{"compound": "BeZn₄S₄Te", "space_group": "R3m", "system": "-3.6% uniaxial strain along [11-20], other dimensions held", "method": "r2SCAN", "total energy per atom referenced to zero strain [meV/atom]": 10.29, "uniaxial normal stress (compression negative) [GPa]": -4.693}
{"compound": "Ca2La2CuAgP4", "space_group": "Cm", "method": "PBEsol", "ΔHf [eV per atom]": -1.0}
{"compound": "rock-salt zirconium carbide", "space_group": "Fm-3m", "system": "+1.5% biaxial strain in the (110) plane", "method": "HSE06", "remark": "without LO-TO splitting", "highest phonon wavenumber at q = 0 (without LO–TO splitting) [cm^-1]": 411, "experimental value": "unstrained ZrC (Fm-3m): zone-centre TO phonon 13 THz (zone-centre optical mode, TO and LO not distinguished)"}
{"compound": "wolframite nickel tungstate", "method": "LDA+U", "remark": "not the ground state", "net magnetization [μ_B/atom]": 0.3}
{"compound": "ScCuAu₃Sn", "space_group": "R3m", "method": "GAM", "remark": "doubtful: the cell and its end members may not have kept one structure", "ΔH_mix relative to ScCu₄Sn (F-43m) and ScAu₄Sn (F-43m) [meV/atom]": -6.031}
{"compound": "La₆Al₂CO", "space_group": "Fm-3m", "method": "PBEsol", "transverse wave speed cT in a polycrystalline solid [km s⁻¹]": 2.649, "ΘD (elastic) [K]": 296.0}
{"compound": "SrInAlTe₄", "space_group": "P4/nbm", "method": "r2SCAN", "a [Å]": 8.430, "lattice parameter c [Å]": 7.053, "density [g cm⁻³]": 4.902, "nearest-neighbor distance averaged over all atoms [Å]": 2.795, "mean interatomic distance between tellurium and its 2 nearest neighbouring atoms [Å]": 2.731}
{"compound": "ZnYGaSe₂STe", "space_group": "P1", "method": "TASK", "conduction-band effective mass [m0]": 0.53}
{"compound": "B2 ScRu", "method": "r2SCAN", "cell volume per atom [Å³ per atom]": 16, "experimental value": "volume 16.43 Å³/atom (diffraction)"}
{"compound": "InAl2PAs2", "space_group": "I-4m2", "system": "at 3 GPa", "method": "LDA", "cell volume per atom [Å³ per atom]": 22}
{"compound": "Rb₂TeCl₆ (rubidium hexachlorotellurate)", "space_group": "I4/m", "method": "PBEsol", "cell volume per atom [Å³ per atom]": 30, "experimental value": "Rb2TeCl6 (Fm-3m): volume 29.77 Å³/atom (diffraction)"}
{"compound": "RbKAgRhH₆", "space_group": "P3m1", "method": "PET-OMAD-S (machine-learned potential)", "C11 [GPa]": 30.38, "C12 [GPa]": 11.87, "C13 [GPa]": 1.90, "C33 [GPa]": 140.8, "C44 [GPa]": -1.74}
{"compound": "Zn₂SO", "space_group": "Pmc2₁", "method": "PET-MAD-S 1.6 (machine-learned potential)", "ΔH_mix relative to ZnO (P63mc) and ZnS (P63mc) [meV/atom]": 74.39}
{"compound": "ordered AlSe₀.₂₅S₀.₇₅", "space_group": "Cm", "system": "on the lattice of Ga4SeS3", "method": "r²SCAN+D3(BJ)", "nearest-neighbor distance averaged over all atoms [Å]": 2.330, "average distance from the Al site to its 4 nearest neighbors [Å]": 2.400}
{"compound": "Y₂Co₂RhSi", "space_group": "C2/m", "method": "r2SCAN", "bulk modulus B [GPa]": 143}
{"compound": "YCuZn", "space_group": "C2/m", "method": "LDA", "computed energy gap [eV]": 0.0}